First-principles data

Within PBE+D3(BJ), LiAg₂ in P-3m1 is found to have a DOS near EF (about ±0.2 eV) of 0.279 states/eV per atom and an average band velocity magnitude at EF of 11.17 10⁵ m/s.

RuO2 in Pa-3 (at 6 GPa) was studied in r2SCAN meta-GGA, where its atomic volume equals 9.3 Å3/atom. Experimentally, RuO2 (P42/mnm) at ambient pressure has a volume of 10.46 Å³/atom (diffraction).